crystal	symmetry	method	remark	result	lab value
CoIrSi₄	R3̄m, #166	PET-OMat-S (machine-learned potential)	-	elastic constant C44 56.90 GPa; Poisson's ratio (Hill average) 0.355; longitudinal speed of sound in a polycrystal 5.731 km/s; transverse speed of sound in a polycrystal 2.715 km/s; elastic Debye temperature 374.9 K	-
ordered GaP₀.₅Sb₀.₅	P4̄m2, #115	GGA-PBEsol	-	elastic constant C44 47.63 GPa; Poisson's ratio (Hill average) 0.249; Vickers hardness (empirical estimate) 5.872 GPa; longitudinal speed of sound in a polycrystal 4.809 km/s; transverse speed of sound in a polycrystal 2.778 km/s; elastic Debye temperature 318.0 K	-
rock-salt ZrN	Fm-3m	GGA-PBEsol	-	elastic constant C44 124.0 GPa; Poisson's ratio (Hill average) 0.250; longitudinal speed of sound in a polycrystal 8.104 km/s; transverse speed of sound in a polycrystal 4.679 km/s; elastic Debye temperature 679.1 K	C44 = 138 GPa (rock salt), Poisson's ratio = 0.25, Debye temperature = 515 K (calorimetric, heat capacity)
gold	-	LDA	-	elastic constant C44 39.62 GPa	C44 = 45.4 GPa (single crystal, 0 K)
Al₄Ge	R3̄m, #166	MACE-MPA-0 (machine-learned potential)	-	elastic constant C44 17.08 GPa	-
MgCd₃Mn₄O₈	P3m1, #156	CHGNet 0.3.0 (machine-learned potential)	not the ground state	elastic constant C44 17.25 GPa; Poisson's ratio (Hill average) 0.385; longitudinal speed of sound in a polycrystal 4.474 km/s; transverse speed of sound in a polycrystal 1.933 km/s; elastic Debye temperature 263.6 K	-
In₃Ga₂AlP₆	P3m1, #156	PET-OMat-S (machine-learned potential)	-	elastic constant C44 32.10 GPa	-
InAl7	P4/mmm	PET-OMAD-S (machine-learned potential)	-	elastic constant C44 29.71 GPa	-
Mg₂Cd₂HgSe₅	R3m, #160	PET-MAD-S 1.6 (machine-learned potential)	-	elastic constant C44 13.97 GPa	-
Al₂NP	P4̄m2, #115	MACE-MPA-0 (machine-learned potential)	-	elastic constant C44 79.85 GPa; Poisson's ratio (Hill average) 0.318; Vickers hardness (empirical estimate) 7.934 GPa; longitudinal speed of sound in a polycrystal 8.406 km/s; transverse speed of sound in a polycrystal 4.346 km/s; elastic Debye temperature 590.4 K	-
Cu₅Al₃	P6̄m2, #187	SevenNet-l3i5 (machine-learned potential)	-	elastic constant C44 11.44 GPa; Poisson's ratio (Hill average) 0.402; longitudinal speed of sound in a polycrystal 5.032 km/s; transverse speed of sound in a polycrystal 2.037 km/s; elastic Debye temperature 287.2 K	-
copper(II) selenide	P4₂/mmc, #131	GGA-PBEsol	-	elastic constant C44 -4.83 GPa	-